DFT results

Q: What does PBEsol give for the Al_i^× defect in Al5Mg7Ba (Cm, #8) (26-atom supercell)?
A: The density of electronic states g(E) within roughly 0.4 eV on either side of the Fermi level is 0.409 states/eV per atom.

Task: estimate the r²SCAN result for the V_Ga^× defect in GaNi2Mg3 (Fd-3m, #227) (24-atom simulation cell, with respect to the elemental phases).
Answer: E_form 2.83 eV

Task: estimate the r2SCAN+rVV10+SOC result for the V_Sc^× defect in CoRu3Sc4 (I4/mmm, #139) (32-atom simulation cell, with respect to the elemental phases) (remark: doubtful: it includes the strain energy of another functional's geometry).
Answer: E_form 5.29 eV

Task: estimate the HSE06 result for Bi3InS6 (Cmc21).
Answer: calculated widest band gap in the vicinity of the Fermi level 2.095 eV and calculated HOMO-LUMO energy gap ΔEHL 2.095 eV

Task: estimate the PBEsol result for Ge substituting for Si in 2H-SiC (P63mc) (1 in 24).
Answer: E_onset (α = 10 μm⁻¹) 4.729 eV, optical reflectivity at a wavelength of 589 nm 23.04 %, refractive index n (λ = 589 nm) 2.846, optical constant k at λ = 589 nm 0.000, refractive index n (λ = 193 nm) 3.894 and optical constant k at λ = 193 nm 2.811

Q: What does SOGGA give for TiNbIr2Co2 (Amm2)?
A: The density of electronic states g(E) within roughly 0.4 eV on either side of the Fermi level is 0.734 states/eV per atom.

Q: What does r2SCAN+D3(BJ) give for PbAl2Br6 (R3, #146)?
A: The average electron effective mass is 1.65 m_e.

Q: What does vdW-DF2 give for the Zn4AuPd3(1 1 0) surface (P4/mmm, #123) (t_film = 8.2 Å) (remark: doubtful)?
A: The density of electronic states g(E) within roughly 0.2 eV on either side of the Fermi level is 0.435 states/eV per atom.

Q: What does r²SCAN give for WNb2Si3Ge3 (C2, #5)?
A: The density of electronic states g(E) within roughly 0.4 eV on either side of the Fermi level is 0.297 states/eV per atom, the Voigt–Reuss–Hill shear modulus is 140.3 GPa, the E_VRH is 334.6 GPa, the E_mix (ref. Nb2WSi6 and Nb2WGe6, both C222) is 27.62 meV/atom, the ν (Hill average) is 0.192 and the vL (polycrystal) is 6.664 km/s.

Q: What does r2SCAN+SOC give for the AlRuMo(1 1 0) surface (I4mm, #107) (t_film = 10.4 Å)?
A: The vacuum work function is 4.65 eV.

Task: estimate the PBEsol+DMFT result for the Zn_Ni defect in Ni4ScMg (F-43m, #216) (substitution level 1/16).
Answer: maximum long-time d-shell magnetic moment in the paramagnetic phase 0.086 Bohr magnetons and max. d-shell μ_inst 0.988 Bohr magnetons

In the lab, UAsS (P4/nmm) shows a = 3.877, c = 8.162 Å (X-ray powder diffraction) and a density of 9.326 g/cm³ (PbFCl type, X-ray diffraction).
Q: What does PBEsol give for UAsS (P4/nmm)?
A: The lattice constant a is 3.801 Å, the cell parameter along the c axis is 7.925 Å, the ρ is 10.01 g cm⁻³, the average nearest-neighbor distance is 2.723 Å and the minimum atomic pair distance r_min is 2.688 Å.